Simulation summary

1. Al5P4As in I-4m2: DFT-PBE mass per unit volume 2.593 g/cm3, mean distance to the closest neighbouring atom 2.397 Å, lattice constant a 3.925 Å, lattice parameter c 27.74 Å, average distance from the Al site to its 4 nearest neighbors 2.403 Å
2. Sr2VGaO5 in Ima2: PBE+U volume per atom 14 Å3/atom
3. InGa2BN4 in P3m1: DFT-PBEsol computed Eg (direct) 0.779 eV
4. SnS2, two-dimensional (2D) nanosheet, biaxially strained in plane by +3%: DFT-r2SCAN lowest zone-centre optic mode frequency (negative when imaginary) 191.5 cm⁻¹
5. Ba2BiSbO6 in Fm-3m, -1.2% (001) biaxial strain: GLLB-SC directionally averaged hole effective mass (harmonic mean) 0.691 m_e
6. SnSi5 in P3m1, lattice parameters set to GeSi5 values: GFN1-xTB (tight binding) elastic modulus C44 25.29 GPa, Poisson's ratio νH in the Hill approximation 0.355, longitudinal acoustic velocity (polycrystalline average) 6.684 km/s, S-wave velocity of the polycrystalline material 3.171 km/s, Debye temperature (elastic) 377.2 K
7. Li3SeS2 in P4/mmm, external pressure of 15 GPa: PW91 mean density of states in a window of roughly ±0.2 eV centred on EF 0.245 states/eV per atom
8. GaAlNP in Pmm2: DFT-PBE lowest zone-centre optic mode frequency (negative when imaginary) 121.9 cm⁻¹
9. Pb3Zr2TiO9 in Amm2, -4.5% (100) biaxial strain: DFT-r2SCAN computed energy gap 3.0 eV
10. InYAl2N4 in P3m1: DFT-PBE average electron effective mass 0.21 m_e
11. FeCl3, two-dimensional (2D) nanosheet: DFT-PBE (remark: doubtful) directionally averaged hole effective mass (harmonic mean) 4.611 m_e
12. HfGe2SiO8 in Cmmm: WC (remark: doubtful: it includes the strain energy of another functional's geometry) heat of formation -2.3 eV atom⁻¹
13. NbZr2O6 in Immm, external pressure of 4 GPa: PET-MAD-S 1.6 (machine-learned potential) volume per atom 11 Å3/atom
14. InGaAlP3 in P3m1, -3% (0001) biaxial strain: GFN1-xTB (tight binding) E_strain 19.58 meV per atom, mean in-plane stress σ∥ (positive = tensile) -4.669 GPa
15. LiI in Fm-3m: DFT-PBE Poisson's ratio νH in the Hill approximation 0.219, longitudinal acoustic velocity (polycrystalline average) 3.045 km/s, S-wave velocity of the polycrystalline material 1.826 km/s, Debye temperature (elastic) 198.9 K; vs observed: Poisson's ratio = 0.264 (single crystal, 300 K), longitudinal speed of sound = 2.844 km/s (NaCl structure, polycrystal, derived from elastic constants and density, VRH average), transverse speed of sound = 1.608 km/s (isotropic speed), Debye temperature = 200.5 K (calorimetric, low-temperature heat capacity)
16. Sc2Ge2S5 in P-3m1: rev-vdW-DF2 mass per unit volume 3.534 g/cm3, mean distance to the closest neighbouring atom 2.597 Å, lattice constant a 3.760 Å, lattice parameter c 15.18 Å, average first-shell bond length around the S site 2.654 Å
17. Mg4GeSiO8 in P3m1, +2.25% (10-10) biaxial strain: DFT-PBEsol computed Eg (direct) 3.673 eV
18. In2PAs in R3m, +1.2% (11-20) biaxial strain: DFT-PBE εzz (z normal to the (11-20) plane) -0.766 %
19. InNbS4 in Cmmm: DFT-PBEsol volume per atom 22 Å3/atom
20. InAlPAs in P3m1, +0.5% (0001) biaxial strain: DFT-PBEsol volume per atom 24 Å3/atom
21. Hg2Mg3S4Se in R3m: DFT-PBEsol (remark: doubtful: the gap is so narrow that the bands may be inverted) average electron effective mass 0.07 m_e
22. CuNi2O3 in C2/m, -0.8% uniaxial strain parallel to [001]: SevenNet-l3i5 (machine-learned potential) E_strain 0.360 meV per atom, uniaxial tensile stress (negative in compression) -1.458 GPa
23. HfO2 in Pca21: DFT-PBEsol lattice constant a 5.231 Å, unit-cell edge length b 5.026 Å, lattice parameter c 5.046 Å, mass per unit volume 10.54 g/cm3, mean distance to the closest neighbouring atom 2.068 Å, minimum first-shell distance around O 2.040 Å; vs observed: HfO2 (tetragonal, P42/nmc): density = 10010 kg/m³
24. WSSe, two-dimensional (2D) nanosheet, biaxially strained in plane by +1.6%: DFT-PBEsol (remark: doubtful) CBM depth below vacuum 4.2 eV
25. GeSi4C4Sn in Imm2, -3% (001) biaxial strain: PET-OMat-S (machine-learned potential) E_strain 17.92 meV per atom, mean in-plane stress σ∥ (positive = tensile) -7.234 GPa
26. TaSiC2 in R3m: PET-OMAD-S (machine-learned potential) (remark: without LO-TO splitting) highest Γ-point phonon frequency 751 cm⁻¹
27. ReSTe in P63mc: PBE+D3(BJ) mass per unit volume 9.658 g/cm3, mean distance to the closest neighbouring atom 2.500 Å, lattice constant a 3.236 Å, lattice parameter c 13.11 Å, average distance from the Re site to its 6 nearest neighbors 2.571 Å
28. Ba3Ti4V2O15 in C2: PBE+U lattice constant a 16.79 Å, unit-cell edge length b 3.974 Å, lattice parameter c 9.692 Å, cell angle beta (conventional cell) 102.4 deg
29. InAlAsBi in Pmm2: DFT-PBEsol bulk modulus B 49 GPa
30. Al2PSb in P4/mmm: DFT-r2SCAN mass per unit volume 4.288 g/cm3, mean distance to the closest neighbouring atom 2.703 Å, lattice constant a 3.848 Å, lattice parameter c 5.407 Å, average distance from the Al site to its 6 nearest neighbors 2.715 Å
31. TiTaW2N4 in P3m1, external pressure of 6 GPa: RPBE computed energy gap 0.0 eV
32. Cr2PtSe2Te4 in P3m1, +1.5% biaxial strain in the (0001) plane: rev-vdW-DF2 εzz (z normal to the (0001) plane) -1.570 %